Computed values

formula; space group; system; experiment; functional; result
Ag2SnSeS2; Cmc21; -; -; DFT (r2SCAN); average volume per atom 25.6 A^3/atom
Ag3Al; Fm-3m, No. 225; -; -; DFT (r2SCAN); "spin polarization of the current (negative for minority spin) 0.00 %; smallest principal plasma frequency 8.92 eV; ħω_p (largest principal component) 8.92 eV; resistivity × mean free path (ρλ) 8.8 10⁻¹⁶ Ω m²; ρ × λ (best axis) 8.8 10⁻¹⁶ Ω m²; resistivity × electron MFP, worst axis 8.8 10⁻¹⁶ Ω m²"
Bi2Sb2Se3; R-3m, No. 166; -; -; optB86b-vdW; theoretical band-gap energy 0.00 eV
Y2Ir3Al; R-3m, No. 166; -; -; the Boltzmann equation for a metal (r2SCAN, scaled by Ziman's formula, with PBEsol's spin-orbit correction); phonon-limited resistivity at 77 K from the Ziman formula (r2SCAN, including any spin-orbit correction) 8.15 micro-ohm cm
Hg4SeS3; R3m, No. 160; -; -; hybrid DFT (HSE06); "MFP below which phonons contribute 50% of κ_lat at 300 K (HSE06, BTE) 40.9 nm; four-phonon contribution to the total scattering rate of heat-carrying phonons at 300 K (HSE06) 48.7 %"
Mn3Al4; Immm, No. 71; -; -; revTPSS; magnetic moment 0.00 μB per atom
Mn2Fe3In3; Immm, No. 71; -; -; DFT (r2SCAN); magnetic moment 0.00 μB per atom
YPd5As; P4/mmm, No. 123; -; -; DFT (r2SCAN); "electron–phonon coupling constant times mean square phonon energy (r2SCAN, including any spin–orbit correction) 56 meV²; Allen-Dynes logarithmic average frequency ω_ln (r2SCAN, any SOC correction included) 13.1 meV"
CaAg10Al2; Fmmm; (101) surface; -; DFT (r2SCAN); surface energy σ 0.99 J/m²
P2Te3; R-3m; (10-17) surface; -; r2SCAN+D4; ionization potential (IP) 4.72 eV
orthorhombic ruthenium ditelluride; -; -; volume 22.66 Å³/atom (diffraction); r2SCANh; average volume per atom 22.9 A^3/atom
calcium oxide (CaO); -; -; band gap 6.9 eV (direct, from optical data); hybrid DFT (HSE06); theoretical band-gap energy 5.31 eV
TiGaAl2; I4/mmm; (101) surface; -; DFT (r2SCAN); electron work function 4.52 eV
LaYO2(O2); Cm, No. 8; temperature: 600; -; Boltzmann equation in the hybrid HSE06; "direction-averaged lattice thermal conductivity κ_lat at 600 K from the HSE06 phonon BTE 3.61 W/(m K); HSE06-BTE phonon thermal conductivity at 600 K, minimised over all directions 3.00 W/(m K); anisotropy factor κ_lat(max)/κ_lat(min) at T = 600 K from the BTE with the HSE06 hybrid functional 1.34; average phonon linewidth-to-frequency ratio at 600 K from the Boltzmann transport equation with HSE06 5.73 %; proportion of lattice thermal conductivity due to interband phonon tunnelling at 600 K (Boltzmann transport, HSE06) 10.56 %"
wurtzite InAs; P63mc; -; InAs (F-43m): shear modulus 28 GPa, Young's modulus 74 GPa; r2SCAN+rVV10; "G 28 GPa; Young's modulus 72 GPa"
CuC2NH5I; P-1, No. 2; -; -; HSE06+D3; average volume per atom 11.2 A^3/atom